We ran hybrid DFT (HSE06) on CaHF (P4_2/mmc) and found that its calculated min. direct gap is 4.23 eV. When AgAlTe2 (I-42d) is measured, the band gap is 2.27 eV (chalcopyrite, direct) and the band gap is 2.27 eV. We ran hybrid DFT (HSE06) on chalcopyrite AgAlTe2 and found that its calculated min. direct gap is 2.07 eV and its calculated band gap including spin-orbit coupling is 1.87 eV. As measured, BaTeO3 (P21/m) has a smallest direct gap of 3.8 eV (powder, diffuse reflectance). We ran hybrid DFT (HSE06) on BaTeO3 (R3c) and found that its calculated min. direct gap is 4.58 eV and its crystal density is 5.76 g/cm³. We ran hybrid DFT (HSE06) on KNaB2O4 (R32) and found that its calculated min. direct gap is 5.85 eV.